Calculated properties

Task: estimate the HSE06 hybrid DFT result for monoclinic Zn3SSe2(010) (Cc) (thickness t = 17.6 Å).
Answer: theoretical minimum direct energy gap 2.805 eV

Q: What does HSE06 hybrid DFT give for monoclinic Sn2SrRb2Se4(100) (C2/m) (thickness t = 7.9 Å)?
A: The theoretical minimum direct energy gap is 2.115 eV.

Q: What does HISS+SOC give for a thin film exposing the (001) face of AlBiO3 (film thickness ~10 Å, plane indexed on the ordered lattice, Y replacing the outermost Bi atoms)?
A: The theoretical minimum direct energy gap is 4.363 eV.

Task: estimate the HSE06 hybrid DFT result for tetragonal WHfO4(110) (I41md) (thickness t = 4.8 Å).
Answer: theoretical minimum direct energy gap 1.359 eV

Task: estimate the HSE06 hybrid DFT result for the (11-20) surface of LaScO3 (P-6m2) (11.9 Å film).
Answer: theoretical minimum direct energy gap 2.701 eV
Experimentally, bulk LaScO3 (Pnma) has a band gap of 6.0 eV (onset of optical conductivity).

Q: What does HSE06 hybrid DFT give for the (110) face of cubic K2NiF6 (potassium hexafluoronickelate(IV)) (Fm-3m) (thickness t = 8.6 Å)?
A: The theoretical minimum direct energy gap is 4.459 eV.

Task: estimate the HSE06 hybrid DFT result for monoclinic double perovskite NbInSr2O6(010) (thickness t = 11.5 Å).
Answer: theoretical minimum direct energy gap 4.217 eV

Q: What does HISS give for Tl2ZrCl4Br2 (C2/m)?
A: The theoretical minimum direct energy gap is 4.822 eV and the directionally averaged hole effective mass (harmonic mean) is 1.444 m₀.

Q: What does sX-LDA give for a 2D sheet of monoclinic SnGeS3 (P21/c) (2L)?
A: The theoretical minimum direct energy gap is 2.005 eV.
Experiment gives bulk SnGeS3 (P21/c) a band gap of 2.23 eV.

Q: What does HSE12s give for tetragonal LiRbCl2(100) (P4/nmm) (thickness t = 4.7 Å)?
A: The theoretical minimum direct energy gap is 6.326 eV.

Task: estimate the DFT (PBEsol) result for the (110) face of tetragonal MgCN2 (magnesium cyanamide) (I-42d) (thickness t = 9.5 Å) (remark: doubtful: the cells may differ in a second way, such as a distortion that only some of them made, so their differences needn't come from the stated change).
Answer: theoretical minimum direct energy gap 4.043 eV

Task: estimate the r2SCAN meta-GGA result for the (110) surface of CuInS2 (Pnma) (9.2 Å film).
Answer: theoretical minimum direct energy gap 0.960 eV
As measured, bulk CuInS2 (I-42d) has a band gap of 1.5 eV (optical absorption and thermoreflectance).

Task: estimate the HISS result for monoclinic PaCs2F7(001) (C2/c) (thickness t = 3.5 Å).
Answer: theoretical minimum direct energy gap 7.821 eV

Q: What does vdW-DF-cx give for monoclinic VNaCs2O4 (P21/m)?
A: The theoretical minimum direct energy gap is 4.120 eV.

Q: What does HISS give for orthorhombic ZnMgS2(001) (Pnma) (thickness t = 20.6 Å)?
A: The theoretical minimum direct energy gap is 3.801 eV.

Q: What does DFT-LDA give for the (10-10) surface of InAl2P2As (P63mc) (10.4 Å film)?
A: The theoretical minimum direct energy gap is 0.907 eV.

Task: estimate the HSE06 hybrid DFT result for monoclinic Pb7Se6Te(001) (C2/m) (thickness t = 9.6 Å).
Answer: theoretical minimum direct energy gap 1.446 eV

Q: What does SCAN+rVV10 give for orthorhombic HgMg2S3(010) (Fdd2) (thickness t = 18.2 Å)?
A: The theoretical minimum direct energy gap is 2.291 eV.

Q: What does GW (G0W0 from PBE) give for monoclinic SnSrS2(010) (Cm) (thickness t = 8.8 Å)?
A: The theoretical minimum direct energy gap is 1.913 eV.

Q: What does mBEEF give for tetragonal Rb4CsBr5(110) (I4/mmm) (thickness t = 13.9 Å)?
A: The theoretical minimum direct energy gap is 4.964 eV.

Q: What does HISS give for tetragonal MgLiFrTe2(100) (I-4m2) (thickness t = 13.9 Å)?
A: The theoretical minimum direct energy gap is 2.865 eV.

Task: estimate the DFT (PBEsol) result for trigonal PbGaIO6(11-20) (P312) (thickness t = 5.2 Å).
Answer: theoretical minimum direct energy gap 1.900 eV

Q: What does HSE12 give for CaPb2Te3 (Immm)?
A: The theoretical minimum direct energy gap is 2.047 eV.

Task: estimate the HSE06 hybrid DFT result for the (100) surface of Mg2HgZn2Se5 (I-4m2) (6.2 Å film).
Answer: theoretical minimum direct energy gap 2.266 eV